Computed values

compound  space group  case  method  remark  result  experiment
calcium zinc oxide (Ca3ZnO)  #221  biaxial ε∥ = -2%, (110) plane  AM05  -  density of states within about 0.2 eV of the Fermi level 0.677 states/eV per atom; energy relative to the unstrained cell 6.312 meV/atom; mean in-plane stress, positive in tension -2.463 GPa  -
SrCuMnGe2  I-4m2  +3% uniaxial strain along [001]  HSE06  -  net magnetic moment 0.8 μB per atom  -
yttrium molybdenum oxide (Y3MoO6)  #148  -  r2SCAN  doubtful: a missing or small moment may come from starting with too little spin, or none  volume 13 Å³ per atom  -
CuAuInAlTe4  I-4  +0.8% biaxial strain in the (110) plane  PBEsol  -  theoretical band gap 0.0 eV  -
Zr6PdSn intermetallic  #143  -  HSE06  -  density of states within about 0.4 eV of the Fermi level 0.723 states/eV per atom  -
copper selenide (Cu3Se2)  #155  external pressure of 12 GPa  HISS  -  volume 15 Å³ per atom  Cu3Se2 (P-421m) at ambient pressure: volume = 17.54 Å³/atom (diffraction)
scandium chromium germanide (ScCr2Ge2)  #139  -  HSE06  doubtful: the cell is unstable against strain in DFT  bulk modulus 92 GPa  -
V4InC2As  #187  -  PBEsol  -  lowest optical phonon at the zone centre (negative if imaginary) 79.56 cm⁻¹  -
vanadium gallium nitride (V3GaN)  #63  -  r2SCAN  -  density of states within about 0.2 eV of the Fermi level 0.742 states/eV per atom  -
tin sulfide (SnS2)  #227  -  HSE06  -  lattice constant a 10.41 Å; density 4.301 g/cm³; mean distance to the nearest neighbour 2.565 Å; shortest distance from Sn to its first shell of neighbours 2.565 Å; longest distance from Sn to its first shell of neighbours 2.565 Å  SnS2 (berndtite (beta), P-3m1): density = 4.46 g/cm³
Fe2Pd9Bi intermetallic  #139  external pressure of 5 GPa  r2SCAN  not the ground state  density of states within about 0.4 eV of the Fermi level 0.623 states/eV per atom; spin polarisation near the Fermi level -40.97 %; largest spin moment on one atom 3.613 μB  -
barium cobalt oxide (BaCo4O7)  #176  -  SevenNet-0 (machine-learned potential)  not the ground state  shear modulus (Hill average) 29.57 GPa; Young's modulus (Hill average) 78.91 GPa; elastic constant C11 139.9 GPa; elastic constant C12 82.14 GPa; elastic constant C13 43.52 GPa; elastic constant C33 112.8 GPa  -
La4Pt2Pd2As3P  C2  -  PBEsol  -  volume 21 Å³ per atom  -
Nb2Ru3 intermetallic  #139  -  r2SCAN  -  density of states within about 0.2 eV of the Fermi level 0.703 states/eV per atom  -
Fe2BC3  #42  -  SCAN+rVV10  -  density of states within about 0.4 eV of the Fermi level 0.348 states/eV per atom; spin polarisation near the Fermi level -51.84 %; largest spin moment on one atom 2.465 μB  -
lithium yttrium scandium telluride (Li4YSc3Te8)  #12  -  HSE06  -  formation energy -1.4 eV per atom  -
K2AgCl  Cmcm  -  r2SCAN  -  longest distance from Cl to its first shell of neighbours 3.239 Å  -
LiFePb2O6  I4/m  -  PBEsol  -  formation energy -1.2 eV per atom  -
CTe2  P42/mnm  at 0.5 GPa  LDA  -  volume 29 Å³ per atom  -
Nb2O5  P-1  -  HSE06+D3  -  density 4.765 g/cm³; mean distance to the nearest neighbour 1.888 Å; lattice constant a 3.811 Å; lattice constant b 5.207 Å; lattice constant c 5.565 Å; mean distance from the Nb site to its 4 nearest neighbours 1.935 Å  Nb2O5 (monoclinic): density = 4.6 g/cm³
iron cobalt germanide (FeCo2Ge)  #123  -  PBEsol  -  bulk modulus 209 GPa  -
thulium gold germanide (TmAuGe)  #186  -  SCAN+rVV10  -  net magnetic moment 0.6 μB per atom  -
Cd2Zn5S4Se3  R3m  -  Stillinger-Weber (force field)  -  volume 22 Å³ per atom  -
Nb7C2N5  #71  biaxial ε∥ = -2%, (010) plane  PET-OMAD-S (machine-learned potential)  -  energy relative to the unstrained cell 18.25 meV/atom; mean in-plane stress, positive in tension -14.42 GPa  -